Simulation summary

At the PET-OMat-S (machine-learned potential) level, LaAg$_2$Al$_2$ (I4/mmm) shows an elastic tensor component C$_{44}$ of 31.98 GPa, a VRH Poisson's ratio of 0.343, a longitudinal wave speed c$_L$ in a polycrystal of 4.179 km/s, a polycrystalline shear wave velocity of 2.045 km/s and a Debye temperature Θ$_D$ from the average sound velocity of 245.0 K.

According to PET-OMat-S (machine-learned potential), MnCoRu4Sb2 (P4/mmm) (1 + 1 superlattice) has an elastic tensor component C$_{44}$ of 92.94 GPa, a VRH Poisson's ratio of 0.318, a longitudinal wave speed c$_L$ in a polycrystal of 5.103 km/s, a polycrystalline shear wave velocity of 2.636 km/s and a Debye temperature Θ$_D$ from the average sound velocity of 356.1 K.

At the PET-OMat-S (machine-learned potential) level, Ba$_4$GeP (P4/mmm) shows an elastic tensor component C$_{44}$ of 1.25 GPa, a VRH Poisson's ratio of 0.398, a longitudinal wave speed c$_L$ in a polycrystal of 2.656 km/s, a polycrystalline shear wave velocity of 1.093 km/s and a Debye temperature Θ$_D$ from the average sound velocity of 106.5 K.

At the PET-OMAD-S (machine-learned potential) level, La$_2$ScGaC (P4/mmm) shows an elastic tensor component C$_{44}$ of 33.37 GPa, a highest Γ-point phonon frequency of the simulation cell of 294.4 cm^-1, a VRH Poisson's ratio of 0.298, a longitudinal wave speed c$_L$ in a polycrystal of 4.374 km/s, a polycrystalline shear wave velocity of 2.345 km/s and a Debye temperature Θ$_D$ from the average sound velocity of 270.3 K.

According to PET-OMat-S (machine-learned potential), Nb$_2$Ir$_2$SiGe (P$\bar{6}$m2) has an elastic tensor component C$_{44}$ of 95.13 GPa, a highest Γ-point phonon frequency of the simulation cell of 334.7 cm^-1, a VRH Poisson's ratio of 0.306, a longitudinal wave speed c$_L$ in a polycrystal of 5.513 km/s, a polycrystalline shear wave velocity of 2.914 km/s and a Debye temperature Θ$_D$ from the average sound velocity of 389.7 K.

At the PET-OMAD-S (machine-learned potential) level, MgAgAs (P4/nmm) shows an elastic tensor component C$_{44}$ of 23.12 GPa, a highest Γ-point phonon frequency of the simulation cell of 239.4 cm^-1, a VRH Poisson's ratio of 0.334, a longitudinal wave speed c$_L$ in a polycrystal of 4.224 km/s, a polycrystalline shear wave velocity of 2.108 km/s and a Debye temperature Θ$_D$ from the average sound velocity of 265.7 K.

At the vdW-DF-cx level, FrZnAs (P-6m2) shows an elastic tensor component C$_{44}$ of 14.14 GPa, a VRH Poisson's ratio of 0.236, a longitudinal wave speed c$_L$ in a polycrystal of 3.058 km/s, a polycrystalline shear wave velocity of 1.797 km/s and a Debye temperature Θ$_D$ from the average sound velocity of 188.9 K.

At the EAM (force field) level, TiPtCuAu (I$\bar{4}$m2) (remark: doubtful: it relaxed to a cell whose proportions differ from the given one's by over 8%) shows an elastic tensor component C$_{44}$ of 71.74 GPa, a highest Γ-point phonon frequency of the simulation cell of 239.4 cm^-1 and a VRH Poisson's ratio of 0.401.

At the SevenNet-l3i5 (machine-learned potential) level, FeNi$_4$ (I4/m) shows an elastic tensor component C$_{44}$ of 116.8 GPa, a highest Γ-point phonon frequency of the simulation cell of 241.9 cm^-1, a VRH Poisson's ratio of 0.309, a longitudinal wave speed c$_L$ in a polycrystal of 5.573 km/s, a polycrystalline shear wave velocity of 2.931 km/s and a Debye temperature Θ$_D$ from the average sound velocity of 439.7 K.

At the PET-OMat-S (machine-learned potential) level, MoFePt$_2$ (P4/mmm) shows an elastic tensor component C$_{44}$ of 124.9 GPa, a highest Γ-point phonon frequency of the simulation cell of 245.2 cm^-1, a VRH Poisson's ratio of 0.281, a longitudinal wave speed c$_L$ in a polycrystal of 4.839 km/s, a polycrystalline shear wave velocity of 2.671 km/s and a Debye temperature Θ$_D$ from the average sound velocity of 361.7 K.

According to PET-OMAD-S (machine-learned potential), Al$_2$SnBi$_2$ (I4/mmm) has an elastic tensor component C$_{44}$ of 10.90 GPa, a highest Γ-point phonon frequency of the simulation cell of 276.0 cm^-1, a VRH Poisson's ratio of 0.408, a longitudinal wave speed c$_L$ in a polycrystal of 3.009 km/s, a polycrystalline shear wave velocity of 1.184 km/s and a Debye temperature Θ$_D$ from the average sound velocity of 135.1 K.

According to PBEsol, Cs$_2$Al$_2$BiAsH$_2$ (P3m1) (superlattice with 1/1 periodicity) has an elastic tensor component C$_{44}$ of 17.28 GPa, a VRH Poisson's ratio of 0.268, a longitudinal wave speed c$_L$ in a polycrystal of 3.249 km/s, a polycrystalline shear wave velocity of 1.829 km/s and a Debye temperature Θ$_D$ from the average sound velocity of 202.6 K.

At the MACE-MPA-0 (machine-learned potential) level, Fe$_3$Pt$_4$Ni (I4/mmm) shows an elastic tensor component C$_{44}$ of 108.9 GPa, a highest Γ-point phonon frequency of the simulation cell of 244.4 cm^-1, a VRH Poisson's ratio of 0.316, a longitudinal wave speed c$_L$ in a polycrystal of 4.676 km/s, a polycrystalline shear wave velocity of 2.425 km/s and a Debye temperature Θ$_D$ from the average sound velocity of 335.6 K.

According to PET-OMat-S (machine-learned potential), Zr$_4$CoIr (I422) has an elastic tensor component C$_{44}$ of 25.72 GPa, a highest Γ-point phonon frequency of the simulation cell of 189.2 cm^-1, a VRH Poisson's ratio of 0.421, a longitudinal wave speed c$_L$ in a polycrystal of 4.292 km/s, a polycrystalline shear wave velocity of 1.589 km/s and a Debye temperature Θ$_D$ from the average sound velocity of 199.5 K.

According to MACE-MPA-0 (machine-learned potential), LaNbVSi$_2$C (P4/mmm) (superlattice with 1/1 periodicity) has an elastic tensor component C$_{44}$ of 73.54 GPa, a VRH Poisson's ratio of 0.267, a longitudinal wave speed c$_L$ in a polycrystal of 6.513 km/s, a polycrystalline shear wave velocity of 3.673 km/s and a Debye temperature Θ$_D$ from the average sound velocity of 475.7 K.

According to PET-OMat-S (machine-learned potential), LiCuAl$_2$S$_4$ (I$\bar{4}$) has an elastic tensor component C$_{44}$ of 40.22 GPa, a highest Γ-point phonon frequency of the simulation cell of 424.1 cm^-1, a VRH Poisson's ratio of 0.299, a longitudinal wave speed c$_L$ in a polycrystal of 6.120 km/s, a polycrystalline shear wave velocity of 3.276 km/s and a Debye temperature Θ$_D$ from the average sound velocity of 406.6 K.

At the PET-OMAD-S (machine-learned potential) level, In$_2$BPBi$_2$ (I$\bar{4}$m2) shows an elastic tensor component C$_{44}$ of 27.61 GPa, a highest Γ-point phonon frequency of the simulation cell of 434.9 cm^-1, a VRH Poisson's ratio of 0.342, a longitudinal wave speed c$_L$ in a polycrystal of 3.368 km/s, a polycrystalline shear wave velocity of 1.652 km/s and a Debye temperature Θ$_D$ from the average sound velocity of 183.3 K.

At the MACE-MPA-0 (machine-learned potential) level, Sc$_4$Os$_3$Ru$_3$Co$_2$ (R$\bar{3}$m) (superlattice with 1/1 periodicity) shows an elastic tensor component C$_{44}$ of 60.73 GPa, a VRH Poisson's ratio of 0.345, a longitudinal wave speed c$_L$ in a polycrystal of 5.352 km/s, a polycrystalline shear wave velocity of 2.602 km/s and a Debye temperature Θ$_D$ from the average sound velocity of 345.5 K.

At the SevenNet-l3i5 (machine-learned potential) level, Mo$_2$CoNi (I4/mmm) shows an elastic tensor component C$_{44}$ of 116.9 GPa and a VRH Poisson's ratio of 0.407.

According to PET-OMAD-S (machine-learned potential), TaNbB$_4$ (P6/mmm) (superlattice with 1/1 periodicity) has an elastic tensor component C$_{44}$ of 223.6 GPa, a VRH Poisson's ratio of 0.215, a longitudinal wave speed c$_L$ in a polycrystal of 7.275 km/s, a polycrystalline shear wave velocity of 4.383 km/s and a Debye temperature Θ$_D$ from the average sound velocity of 691.8 K.

At the optPBE-vdW level, AgGaS2 (P-4m2) shows an elastic tensor component C$_{44}$ of 22.33 GPa, a VRH Poisson's ratio of 0.354, a longitudinal wave speed c$_L$ in a polycrystal of 4.345 km/s, a polycrystalline shear wave velocity of 2.068 km/s and a Debye temperature Θ$_D$ from the average sound velocity of 245.9 K. Experimentally, AgGaS2 (I-42d) has a Poisson's ratio of 0.37 and a Debye temperature of 255 K (single crystal).

At the PET-OMAD-S (machine-learned potential) level, Sr$_2$Ag$_4$ZnGe$_3$ (P$\bar{4}$m2) shows an elastic tensor component C$_{44}$ of 23.46 GPa, a highest Γ-point phonon frequency of the simulation cell of 198.7 cm^-1, a VRH Poisson's ratio of 0.353, a longitudinal wave speed c$_L$ in a polycrystal of 3.669 km/s, a polycrystalline shear wave velocity of 1.749 km/s and a Debye temperature Θ$_D$ from the average sound velocity of 212.7 K.

According to PET-OMat-S (machine-learned potential), TaNbGa (I4mm) has an elastic tensor component C$_{44}$ of 80.44 GPa, a VRH Poisson's ratio of 0.299, a longitudinal wave speed c$_L$ in a polycrystal of 4.912 km/s, a polycrystalline shear wave velocity of 2.630 km/s and a Debye temperature Θ$_D$ from the average sound velocity of 337.6 K.

According to SevenNet-0 (machine-learned potential), NaCuMnTeSe (P3m1) (superlattice with 1/1 periodicity) has an elastic tensor component C$_{44}$ of 9.87 GPa, a highest Γ-point phonon frequency of the simulation cell of 195.7 cm^-1, a VRH Poisson's ratio of 0.342, a longitudinal wave speed c$_L$ in a polycrystal of 3.078 km/s, a polycrystalline shear wave velocity of 1.509 km/s and a Debye temperature Θ$_D$ from the average sound velocity of 176.1 K.

According to PBEsol, MgYCuP$_2$ (P3m1) has an elastic tensor component C$_{44}$ of 49.28 GPa, a VRH Poisson's ratio of 0.246, a longitudinal wave speed c$_L$ in a polycrystal of 5.888 km/s, a polycrystalline shear wave velocity of 3.416 km/s and a Debye temperature Θ$_D$ from the average sound velocity of 427.6 K.

At the PET-OMat-S (machine-learned potential) level, Zr$_2$Mn$_2$GaGeC$_2$ (P$\bar{6}$m2) (superlattice with 1/1 periodicity) shows an elastic tensor component C$_{44}$ of 89.28 GPa, a highest Γ-point phonon frequency of the simulation cell of 589.5 cm^-1, a VRH Poisson's ratio of 0.266, a longitudinal wave speed c$_L$ in a polycrystal of 5.846 km/s, a polycrystalline shear wave velocity of 3.303 km/s and a Debye temperature Θ$_D$ from the average sound velocity of 455.0 K.

At the MACE-MPA-0 (machine-learned potential) level, PtAuAg$_2$ (R$\bar{3}$m) (superlattice with 1/1 periodicity) shows an elastic tensor component C$_{44}$ of 24.74 GPa, a VRH Poisson's ratio of 0.372, a longitudinal wave speed c$_L$ in a polycrystal of 3.497 km/s, a polycrystalline shear wave velocity of 1.581 km/s and a Debye temperature Θ$_D$ from the average sound velocity of 206.0 K.

According to MACE-MPA-0 (machine-learned potential), Mo$_2$C (P$\bar{3}$m1) has an elastic tensor component C$_{44}$ of 103.3 GPa, a VRH Poisson's ratio of 0.327, a longitudinal wave speed c$_L$ in a polycrystal of 6.778 km/s, a polycrystalline shear wave velocity of 3.440 km/s and a Debye temperature Θ$_D$ from the average sound velocity of 496.4 K. In the lab, Mo2C (Pbcn) shows a Poisson's ratio of 0.264 (ultrasonic pulse-echo), a longitudinal speed of sound of 6.906 km/s (polycrystal, ultrasonic pulse-echo) and a transverse speed of sound of 3.905 km/s (polycrystal, ultrasonic pulse-echo). In the lab, MoC0.5 (alloy, β) shows a Debye temperature of 492 K (calorimetric, computed per mole of metal atoms only, low-temperature specific heat).

According to PBEsol, C11b Cr$_2$Al (I4/mmm) has an elastic tensor component C$_{44}$ of 87.98 GPa, a VRH Poisson's ratio of 0.279, a longitudinal wave speed c$_L$ in a polycrystal of 7.536 km/s, a polycrystalline shear wave velocity of 4.171 km/s and a Debye temperature Θ$_D$ from the average sound velocity of 600.9 K.

At the SevenNet-0 (machine-learned potential) level, SrZrAs$_2$ (P6$_3$/mmc) shows an elastic tensor component C$_{44}$ of 33.03 GPa, a highest Γ-point phonon frequency of the simulation cell of 202.8 cm^-1, a VRH Poisson's ratio of 0.313, a longitudinal wave speed c$_L$ in a polycrystal of 4.133 km/s, a polycrystalline shear wave velocity of 2.158 km/s and a Debye temperature Θ$_D$ from the average sound velocity of 244.8 K.

According to SevenNet-0 (machine-learned potential), In4P2AsSb (I-4) has an elastic tensor component C$_{44}$ of 19.18 GPa, a VRH Poisson's ratio of 0.335, a hardness (Vickers, empirical estimate) of 2.455 GPa, a longitudinal wave speed c$_L$ in a polycrystal of 3.597 km/s, a polycrystalline shear wave velocity of 1.794 km/s and a Debye temperature Θ$_D$ from the average sound velocity of 193.9 K.

According to LDA, MnRhCoAl (F$\bar{4}$3m) has an elastic tensor component C$_{44}$ of 143.4 GPa, a highest Γ-point phonon frequency of the simulation cell of 335.7 cm^-1, a highest spin moment of any atom of 2.901 μ_B, an E$_{MCA}$ (positive: easy axis, negative: easy plane) of 0.000 meV per atom, a magnetocrystalline anisotropy energy per unit volume (positive values favor an easy axis) of 0.000 MJ/m³ and a m$_L$ (most magnetic element) of 0.031 μ_B.